Ne in Im-3m, +3% biaxial strain in the (001) plane by revPBE0 => calculated bandgap energy 15.77 eV; vs experiment: unstrained Ne (Fm-3m): band gap = 21.69 eV (experimental value quoted from Haensel et al.)
α-O in C2/m, (100)-plane biaxial strain: -1.5% by r2SCAN0 => calculated bandgap energy 5.64 eV
Ag$_{2}$MgGeTe$_{4}$ in Fmm2 by PBEsol => calculated bandgap energy 0.00 eV
Al$_{3}$Pu in R$\bar{3}$m by HISS (remark: not the ground state) => calculated bandgap energy 0.00 eV
ordered CdS$_{0.75}$Te$_{0.25}$ in C2/c by vdW-DF-cx => calculated bandgap energy 0.00 eV
ZnHgMg$_{2}$S$_{4}$ in Cm by r2SCAN0 => calculated bandgap energy 3.31 eV
C2H4FNS in P-1, at 2 GPa by PBEsol+D3(BJ) => calculated bandgap energy 2.60 eV
CdBa$_{2}$H$_{6}$ in I4/mmm by HSE06 => calculated bandgap energy 2.22 eV
AgSbS in Pnma by HSE06 => calculated bandgap energy 0.85 eV
FeMn in C2/m by MVS => calculated bandgap energy 0.00 eV
HgMg$_{2}$O$_{3}$ in P2/m, in the Mg$_{2}$CdO$_{3}$ lattice by rSCAN => calculated bandgap energy 0.22 eV
Al$_{2}$SnO$_{4}$ in Cmcm by DD-r2SCANH => calculated bandgap energy 2.98 eV
Zr$_{3}$MnO$_{8}$ in R$\bar{3}$m, in the MnRh$_{3}$O$_{8}$ lattice by HSE06 => calculated bandgap energy 3.30 eV
CoSbTe in Pmn21 by WC => calculated bandgap energy 0.00 eV
HfAg$_{2}$Rb$_{2}$Se$_{4}$ in C222, in the Rb$_{2}$Ag$_{2}$HfS$_{4}$ lattice by evGW0@PBEsol => calculated bandgap energy 2.87 eV
CrTi$_{3}$HfC$_{5}$ in R3m, (0001)-plane biaxial strain: -0.75% by PBEsol => calculated bandgap energy 0.00 eV